Calculated properties

Compound; Space group; System; experimental value; Functional; Volume per atom [Å³ per atom]
Cd2In2O5; R3m; -; -; r2SCAN; 14.7
Ga2BiSbSe8; Cmmm; -; -; HSE06; 26.5
RbInO2; R3m; -; -; HSEsol; 15.1
Mg3ZnO4; C2/m; +0.75% isotropic strain within the (100) plane; -; PBEsol; 9.5
FePt4; I4/m; -; -; MACE-MPA-0 (machine-learned potential); 15.1
MgCdSe2; P4/mmm; -; -; PET-OMAD-S (machine-learned potential); 21.5
PbMgSe2; R3m; -; -; r2SCAN+rVV10; 28.7
Heusler HfNi2Al; Fm-3m; -; -; optB88-vdW; 14.0
Ba2Sr2P2O; I4/mmm; +2% isotropic strain within the (001) plane; -; SevenNet-0+D3(BJ) (machine-learned potential); 28.6
Ni9In2Sb; P-3m1; -; -; BEEF-vdW; 13.2
ZrAu; P4/nmm; -; -; MS-B86bl; 19.7
Sr6S5Se; C2/m; -; -; r2SCAN+D3(BJ)-ATM; 27.7
Nb2IrPt5; I4/mmm; -; -; r2SCAN; 15.5
open-framework Si (Si24); Cmcm; -1% biaxial strain in the (010) plane; unstrained Si (Fd-3m): volume = 20.02 Å³/atom (298 K, diffraction); HSE06; 21.3
Ba2Ni3; P-3m1; -; -; r2SCAN; 27.8
SrAl2S4; I422; +0.8% isotropic strain within the (110) plane; -; r2SCAN; 23.9
InGa4As4Bi; Imm2; -; -; PET-MAD-S 1.6 (machine-learned potential); 25.6
MoRu3Cu2; P4/mmm; -; -; mBEEF; 13.1
ZrGeSb; P4/nmm; -; -; r2SCAN+SOC; 21.2
MgPd4Zn2Ga; P4/mmm; -; -; r2SCAN+SOC; 14.4
Sr2RuN2; I4/mmm; -; -; PBEsol; 18.6
infinite-layer SrCuO2; P4/mmm; -; -; r2SCAN+D3(BJ); 13.0
Zn2HgGe3As6; C2; -; -; PBEsol; 23.3
HfTiO4; P2/c; -; -; r2SCAN; 12.6
LiAgO; F-43m; -; -; HISS; 12.6
MnSc2S2Se2; P1; -; -; SevenNet-l3i5 (machine-learned potential); 27.9
CaPb2SnTe4; P2/m; -; -; PET-OMat-S (machine-learned potential); 34.3
Y3N; R-3c; -; -; r2SCAN; 23.7
CdCN2; R-3m; -; volume = 13.10 Å³/atom (diffraction); HSE06; 13.4
Rb2TiBr2Cl4; I4/mmm; -; -; PBEsol; 28.6
SnPtS3Se; Cm; +2% strain applied along the [001] axis; -; r2SCAN+D3(BJ); 22.3
InAsS; P21/m; -; -; r2SCAN; 22.1